Within r²SCAN, the (211) surface of Mn3IrSi in P213 is found to have a surface formation energy of 1.91 J/m2.
TeO2F2 in #14 was studied in r²SCAN+rVV10, at 300 K with vibrations, where its phonon-corrected volume V at 300 K from the r2SCAN meta-GGA equals 12.58 Å³ per atom.
Within r²SCAN+U, HoCr2O5 in Cmcm is found to have a bulk modulus of 164 GPa.
Ti3OsIr in #99 (no spin) was studied in r²SCAN, where its density equals 11.65 g/cm³, its cohesive energy equals 6.64 eV per atom and its density of states at the Fermi level equals 0.323 per eV per atom.
CaRu2O6 in P-31m was studied in HSE, where its calculated bandgap energy equals 2.36 eV.
In3SnO6 in #148 was studied in r²SCAN, where its magnetization M equals 0.00 μB per atom.
Y2BC2H(100) surface in #62 was studied in r²SCAN, where its surface formation energy equals 1.43 J/m2.
MgAl2Se4(100) surface in #227 was studied in r²SCAN+rVV10 (remark: may be polar), where its surface formation energy equals 0.78 J/m2.
Within r²SCAN, Ba3LaCuAs4 in #14 is found to have a heat of formation of -1.24 eV per atom.
KW4O12 in #229 was studied in r²SCAN, where its modulus of rigidity equals 143.1 GPa and its Young modulus equals 360 GPa.
K2Ca(SO4)2·H2O in #11 was studied in r²SCAN+rVV10, where its modulus of rigidity equals 20 GPa and its Young modulus equals 52 GPa.
Within r²SCAN, BaZn2S3 in #31 is found to have a volume of 24.3 Å³ per atom.
Within r²SCAN+rVV10, Bi2FeTe5 in Pm is found to have a heat of formation of -0.12 eV per atom.
Within r²SCAN+rVV10, MnCuZnP2 in #137 is found to have a density of 4.89 g/cm³, a decomposition energy ΔEd (compound minus competing phases) of 116 meV/atom, a cohesive energy of 3.52 eV per atom and a density of states at the Fermi level of 0.28 per eV per atom.
Within r²SCAN+U, Sc2GaTiO6 in #33 is found to have a heat of formation of -3.27 eV per atom.
Within r²SCAN+rVV10, Pb2Au4O8(O2) in P2/c is found to have a magnetization M of 0.00 μB per atom.
Within r²SCAN+U, Ti2TaO6 in #113 is found to have a magnetization M of 0.11 μB per atom.
Ga2Mo3O12 (gallium(III) molybdate) in #122 was studied in r²SCAN+U, where its volume equals 51.4 Å³ per atom.
In experiments on CaSnO3 (R-3), the volume is 13.29 Å³/atom (diffraction). CaSnO3 in R-3 was studied in HSE, where its volume equals 13.3 Å³ per atom.
Mn3Fe6Ir3Ga4 in Cm was studied in r²SCAN, where its anisotropy field μ0H_A (self-consistent r2SCAN) equals 1.9 T, its magnetic hardness parameter κ (self-consistent r2SCAN) equals 0.96, its theoretical maximum BH product from self-consistent r2SCAN calculations equals 203 kJ/m³ and its r²SCAN-calculated μ_0M_s equals 1.01 T.
Within r²SCAN, Pt4Ge5 in P-4c2 is found to have a calculated bandgap energy of 0.00 eV.
Sr2Zn2SiN4 in #4 was studied in the learned potential PET-MAD, at its own relaxed structure and not DFT's, where its mean atomic volume of the MLFF-optimized structure equals 14.10 Å³ per atom, its ML-potential energy of formation for structures optimised with the same potential equals -0.783 eV per atom and its energy relative to competing phases from a machine-learning potential at its own optimized geometries equals 84 meV/atom.
Within r²SCAN+U+rVV10, Mg2O(SO4) in #141 is found to have a density of 3.03 g/cm³.
The (100) surface of HfNb5C4 in C2/m was studied in r²SCAN, where its work function φ equals 4.20 eV.